DFT results

HSE06+D3(BJ) gives a neutral Hg-on-Ca antisite in Ca2HgBr6 (space group C2/m) (27-atom cell) a theoretical largest eigenvalue gap in the neighborhood of the Fermi level of 2.953 eV and a theoretical highest occupied to lowest unoccupied eigenvalue gap of 2.953 eV.
HSE gives a substitutional Li impurity at the Cu site (Li(Cu)) in stannite-type Cu2HgSnTe4 (25% Li substitution) a theoretical largest eigenvalue gap in the neighborhood of the Fermi level of 0.610 eV and a theoretical highest occupied to lowest unoccupied eigenvalue gap of 0.610 eV.
HSE predicts that a neutral Cu interstitial in RuAgBi2O6 (space group R3) (30-atom cell) has a theoretical largest eigenvalue gap in the neighborhood of the Fermi level of 0.481 eV, a theoretical highest occupied to lowest unoccupied eigenvalue gap of 0.481 eV, a net spin magnetization integrated over the cell of 8 Bohr magnetons and a highest spin moment of any atom of 1.751 Bohr magnetons.
r²SCAN0 gives ordered Hg0.5Zn0.5Se (space group P-4m2, No. 115) a theoretical largest eigenvalue gap in the neighborhood of the Fermi level of 1.713 eV and a theoretical highest occupied to lowest unoccupied eigenvalue gap of 1.713 eV.
HSE06+D3(BJ) gives a substitutional Sb impurity at the S site (Sb(S)) in MoSTe (space group Pnma, No. 62) (sublattice concentration 1/8) a theoretical largest eigenvalue gap in the neighborhood of the Fermi level of 0.968 eV and a theoretical highest occupied to lowest unoccupied eigenvalue gap of 0.000 eV.
r²SCAN0 gives a substitutional Fe impurity at the Mn site (Fe(Mn)) in RaMn2O3 (space group C2/m, No. 12) (sublattice concentration 1/12) (remark: doubtful) a theoretical largest eigenvalue gap in the neighborhood of the Fermi level of 3.177 eV.
HSE gives Cu substituting for Zn (site 1 of 2) in Cd3ZnS4 (space group P3m1) (1 in 6) a theoretical largest eigenvalue gap in the neighborhood of the Fermi level of 1.192 eV, a theoretical highest occupied to lowest unoccupied eigenvalue gap of 0.987 eV, a net spin magnetization integrated over the cell of 1 Bohr magnetons and a highest spin moment of any atom of 0.548 Bohr magnetons.
r²SCANh predicts that a substitutional Sb impurity at the Si site (Sb(Si)) in ZnSiO3 (space group Ibam, No. 72) (sublattice concentration 1/8) has a theoretical largest eigenvalue gap in the neighborhood of the Fermi level of 1.923 eV, a theoretical highest occupied to lowest unoccupied eigenvalue gap of 1.912 eV, a net spin magnetization integrated over the cell of 1 Bohr magnetons and a highest spin moment of any atom of 0.203 Bohr magnetons.
LDA gives a neutral C vacancy in HgC4N2H4Br2 (space group C2/m) (26-atom cell) (remark: doubtful) a theoretical largest eigenvalue gap in the neighborhood of the Fermi level of 1.126 eV.
HSE gives a substitutional Re impurity at the W site (Re(W)) in WAlO4 (space group C2/m, No. 12) (sublattice concentration 1/6) a theoretical largest eigenvalue gap in the neighborhood of the Fermi level of 1.911 eV, a theoretical highest occupied to lowest unoccupied eigenvalue gap of 1.911 eV, a net spin magnetization integrated over the cell of 1 Bohr magnetons and a highest spin moment of any atom of 0.513 Bohr magnetons.
HSE predicts that a substitutional As impurity at the Si site (As(Si)) (site 5 of 5) in ordered Sn0.2Si0.8 (space group I-4m2, No. 119) (sublattice concentration 1/40) has a theoretical largest eigenvalue gap in the neighborhood of the Fermi level of 0.399 eV and a theoretical highest occupied to lowest unoccupied eigenvalue gap of 0.000 eV.
GGA-PBEsol predicts that a substitutional As impurity at the Te site (As(Te)) in CaLaCuSe2Te (space group Cmcm, No. 63) (sublattice concentration 1/6) (remark: doubtful: the moment doesn't fit the electron count, so bands are partly filled on this k-mesh) has a theoretical largest eigenvalue gap in the neighborhood of the Fermi level of 0.774 eV and a theoretical highest occupied to lowest unoccupied eigenvalue gap of 0.000 eV.
HSE gives a substitutional Mn impurity at the Ga site (Mn(Ga)) (site 3 of 4) in ordered In0.2Ga0.8N (space group Cm, No. 8) (sublattice concentration 1/12) (remark: doubtful) a theoretical largest eigenvalue gap in the neighborhood of the Fermi level of 1.418 eV and a theoretical highest occupied to lowest unoccupied eigenvalue gap of 1.418 eV. In the lab, In0.2Ga0.8N (alloy, P63mc) shows a band gap of 2.66 eV (film, 45 nm, band-edge photoluminescence peak).
GGA-PBEsol predicts that a substitutional Si impurity at the P site (Si(P)) in InAlPAs (space group P-4m2, No. 115) (sublattice concentration 1/8) has a theoretical largest eigenvalue gap in the neighborhood of the Fermi level of 0.885 eV and a theoretical highest occupied to lowest unoccupied eigenvalue gap of 0.000 eV.
HSE predicts that a substitutional K impurity at the Ca site (K(Ca)) in CaGeO3 perovskite (space group Pnma, No. 62) (25% K substitution) has a theoretical largest eigenvalue gap in the neighborhood of the Fermi level of 2.419 eV, a theoretical highest occupied to lowest unoccupied eigenvalue gap of 0.000 eV and a highest spin moment of any atom of 0.156 Bohr magnetons.
HSE predicts that a substitutional Cu impurity at the P site (Cu(P)) in Ag3PSe4 (space group Pmn21, No. 31) (sublattice concentration 1/4) has a theoretical largest eigenvalue gap in the neighborhood of the Fermi level of 1.042 eV and a theoretical highest occupied to lowest unoccupied eigenvalue gap of 0.000 eV.